Simulation summary

- divanadium carbide (V2C) (P-3m1): PET-OMat-S (machine-learned potential) ΔEf -0.52 eV/atom; vs observed: V2C (β, hexagonal, P63/mmc): formation enthalpy -147.4 kJ/mol (298 K)
- WMo (Imma), (010) surface, 6.7 Å film: EAM (force field) surface energy γ 2.37 J/m²
- B20 iron monosilicide, (001) surface, film thickness 6.6 Å: optB88-vdW (remark: doubtful) workfunction 4.85 eV
- Ni2KSe2 (I4/mmm), (100) surface, film thickness 5.8 Å: PBEsol density of states N(E) averaged over approximately EF ± 0.2 eV 1.151 states/eV per atom
- TaGe2Sb (R3m), (11-20) surface, film thickness 7.3 Å: PBE density of states N(E) averaged over approximately EF ± 0.2 eV 0.439 states/eV per atom
- GaIn3Sb4 (P-43m): MACE-MPA-0 (machine-learned potential) polycrystalline longitudinal sound velocity 3.548 km s⁻¹, speed of sound (shear waves, polycrystal) 1.873 km s⁻¹, elastic Debye temperature θD 191.7 K
- bcc gold: PBE average volume per atom 18.3 Å3/atom; vs observed: Au (Fm-3m): volume 16.88 Å³/atom (293 K, diffraction)
- TaHfC2 (R-3m), (11-20) surface, film thickness 8.0 Å: PBEsol workfunction 3.79 eV
- In2Ga2SSe3 (P3m1), neutral Se-on-S antisite, under +1% of biaxial strain in the (0001) plane (on the ordered crystal's own axes), 32-atom cell: PBE+D3(BJ) average outward displacement of the defect's nearest neighbors 0.047 Å, maximum atomic displacement in the host lattice 0.047 Å
- VNbO5 (Cm): HSE06 calculated Eg 3.24 eV
- Ga2Li3 (R-3m), substitutional Cu impurity at the Ga site, on 1 of 14 sublattice sites: PET-OMat-S (machine-learned potential) ΔE_sub 0.49 eV
- Hf2ZrS3Se3 (Cm): PET-OMAD-S+D3(BJ) (machine-learned potential) frequency of the lowest Γ-point optical mode (negative values denote imaginary frequencies) 60.14 cm⁻¹